## HgMnSSe (space group P3m1)
GGA-PBEsol results
remark: not the ground state
total magnetic moment per atom: 1.2 μB/atom

## VAl₂Ge (space group P4/mmm, no. 123)
r²SCAN results
total magnetic moment per atom: 0.4 μB/atom

## CoPd (space group P6̄m2, no. 187), keeping the CoCu lattice
LAK results
density of states within about 0.2 eV of the Fermi energy: 0.741 states/eV per atom
mean carrier speed at the Fermi energy: 4.385 10⁵ m/s
degree of spin polarisation around E_F: -70.29 %
largest on-site spin moment: 2.030 Bohr magnetons
expt.: unstrained Co0.5Pd0.5 (alloy, Fm-3m): ordered moment 1.97 μB (for Co, magnetic diffuse neutron scattering)

## CSi₃ (space group P3m1, no. 156)
GFN1-xTB (tight binding) results
compression modulus: 115 GPa